Computed values

| Formula | Symmetry | System | Method | Remark | Result | observed |
|---|---|---|---|---|---|---|
| ordered Mg₀.₂Zn₀.₈Te | R3m | - | PET-OMAD-S (machine-learned potential) | - | elastic constant C44 16.65 GPa | - |
| rock-salt BaSe | Fm-3m | (110) facet, 6.9 Å film | r²SCAN | - | calculated band gap 1.45 eV | bulk BaSe (Fm-3m): band gap = 3.58 eV |
| ordered In₀.₅Ga₀.₅AlO₃ | Cm | - | GGA-PBEsol | - | formation energy -2.37 eV/atom | - |
| HgZnS2 | R3m | neutral O interstitial, 28-atom cell, from the pure elements | WC | doubtful: it includes the strain energy of another functional's geometry | formation energy -0.31 eV | - |